First-principles data

Within HSE06, the neutral O interstitial (O_i) in Sr3IrN3 in P63/m (relative to the pure elements, supercell of 28 atoms) (remark: doubtful: it includes the strain energy of another functional's geometry) is found to have a formation energy of -3.98 eV.
Within PET-MAD-S 1.6 (machine-learned potential), Pb2Cl5F in I4mm is found to have a volume of 35.5 Å³/atom.
Cl substituting for S (6-fold site) in Sc6ZrS8 in Fm-3m (1 in 32) was studied in HSE06, where its density of states within about 0.4 eV of the Fermi level equals 0.387 states/eV per atom.
ordered Cs1.5K0.25Na0.25S in I-42m was studied in LDA (remark: doubtful: the cell and its end members may not have kept one structure), where its energy of mixing from Cs3KS2 and Cs3NaS2 in the P-4m2 structure equals -1.873 meV/atom.
The neutral Co vacancy (V_Co) in CoPd6Zn in P4/mmm (periodic cell with 32 atoms) was studied in PBEsol+DMFT, where its largest lasting moment of a d shell in the paramagnet equals 1.886 μB and its largest instantaneous moment of a d shell equals 1.990 μB.
The neutral Zr vacancy (V_Zr) in ordered Hf0.5Zr2Ti0.5Si2 in P4/m (relative to the pure elements, supercell of 30 atoms) was studied in SCAN+rVV10 (remark: doubtful: it includes the strain energy of another functional's geometry), where its formation energy equals 4.42 eV.
Within r2SCAN, Ca3ZrPd4 in P4/mmm is found to have a lattice constant a of 3.419 Å, a lattice constant c of 14.36 Å, a density of 6.305 g/cm³, a mean distance to the nearest neighbour of 2.943 Å and a shortest distance between two atoms of 2.818 Å.
Within r2SCAN, the ScRhCoIn (110) surface in F-43m (11.0 Å thick film) (remark: doubtful) is found to have a density of states within about 0.2 eV of the Fermi level of 0.606 states/eV per atom.
A Ga-for-Ge substitution (Ga_Ge) in Ca3Ru4Ge4 in I-43m (1/12 substitution) was studied in r2SCAN, where its substitution energy equals 0.52 eV.
The neutral Cu interstitial (Cu_i) in La6TaO12 in R-3 (periodic cell with 38 atoms) was studied in r2SCAN, where its largest shift of a host atom equals 0.366 Å.
The (10-10) surface of NiAgCu4 in P-3m1 (4.5 Å film) was studied in PBEsol, where its surface energy equals 1.68 J/m2.
the CaIrP (110) surface in I41md (11.7 Å thick film) was studied in vdW-DF2, where its density of states within about 0.2 eV of the Fermi level equals 0.357 states/eV per atom.
Hf6NbC7 in R-3m was studied in PBEsol, where its density of states within about 0.4 eV of the Fermi level equals 0.202 states/eV per atom.
Zr substituting for Ni (8-fold site) in Ti3Ni4 in R-3 (12.5% Zr) was studied in vdW-DF2, where its density of states within about 0.4 eV of the Fermi level equals 1.096 states/eV per atom.
the GdCu2Si2 (100) surface in I4/mmm (4.0 Å thick film) was studied in TM, where its magnetic moment equals 1.42 μB/atom.
In experiments on undoped Sb4O5Cl2 (monoclinic, P21/c), the band gap is 3.36 eV (powder, UV-vis diffuse reflectance). A Te-for-Cl substitution (Te_Cl) in Sb4O5Cl2 in P21/c (1/8 substitution) was studied in HSE06, where its theoretical widest gap near the Fermi level equals 1.875 eV, its theoretical gap between filled and empty levels equals 0.994 eV, its net spin moment of the cell equals 1 μB and its largest spin moment on one atom equals 0.460 μB.
The (100) surface of Ba2In in Pnma (15.7 Å film) was studied in r2SCAN, where its work function equals 2.21 eV.
Within r2SCAN, the HfAu4Ga (100) surface in Cmmm (7.3 Å thick film) is found to have a surface energy of 1.05 J/m2.
KOsOCl4 in C2/m was studied in r2SCAN (remark: doubtful), where its magnetic moment equals 0.14 μB/atom.
Within r2SCAN, a neutral N self-interstitial (N_i) in YSc6GaN8 in Pmm2 (relative to the pure elements, supercell of 32 atoms) is found to have a formation energy of 1.92 eV.
Within HSE06, the Cd2OS (110) surface in I-42d (7.7 Å thick film) is found to have a mean distance to the nearest neighbour of 2.226 Å, a distance between the film's outermost nuclei of 6.395 Å and a shortest distance between two atoms of 2.090 Å.
Within PBEsol, the RuCo2Ag (11-20) surface in P3m1 (5.3 Å thick film) is found to have a work function of 4.46 eV.
Pt2Fe3Si2 in C2/m was studied in r2SCAN, where its density of states within about 0.4 eV of the Fermi level equals 0.471 states/eV per atom, its spin polarisation near the Fermi level equals -34.47 %, its shear modulus (Hill average) equals 56.07 GPa, its Young's modulus (Hill average) equals 152.2 GPa, its largest spin moment on one atom equals 2.759 μB and its Poisson's ratio (Hill average) equals 0.357.
In experiments on MgO2 (Pa-3), the optical gap is 4.41 eV (nanostructure, UV-Vis absorption). Bi substituting for Mg in MgO2 in Pa-3 (1 in 16) was studied in optB88-vdW (remark: doubtful), where its theoretical widest gap near the Fermi level equals 1.731 eV.
Within HSE06, Ni2Ag2In5Bi in P3m1 is found to have a density of states within about 0.2 eV of the Fermi level of 0.383 states/eV per atom.
Within HSE06, Hf2Co3Ge in P63/mmc (remark: doubtful: it includes the strain energy of another functional's geometry) is found to have a formation energy of -0.18 eV/atom.
Pt substituting for Fe (site 3 of 4) in Mg3NbFe8 in Cm (1 in 24) was studied in r2SCAN, where its density of states within about 0.4 eV of the Fermi level equals 0.666 states/eV per atom, its spin polarisation near the Fermi level equals -35.01 %, its net spin moment of the cell equals 51.23 μB and its largest spin moment on one atom equals 2.717 μB.
Within LDA, the Mn3Ni (10-10) surface in P63/mmc (8.5 Å thick film) is found to have a density of states within about 0.2 eV of the Fermi level of 0.956 states/eV per atom.
Within HSE06, an Ag-for-Sn substitution (Ag_Sn) in SnGeBi2Se5 in Cm (1/4 substitution) is found to have a theoretical gap between filled and empty levels of 0.000 eV.
Within r2SCAN, the MgHf5Ir6 (001) surface in Immm (6.5 Å thick film) is found to have a surface energy of 2.16 J/m2.
Within LDA, the BaCu2Al (10-10) surface in R-3m (7.4 Å thick film) (remark: doubtful: it includes the strain energy of another functional's geometry) is found to have a surface energy of 1.35 J/m2.
Within HISS, the Ni2Sn (11-20) surface in P63/mmc (8.5 Å thick film) (remark: doubtful: it includes the strain energy of another functional's geometry) is found to have a surface energy of 1.57 J/m2.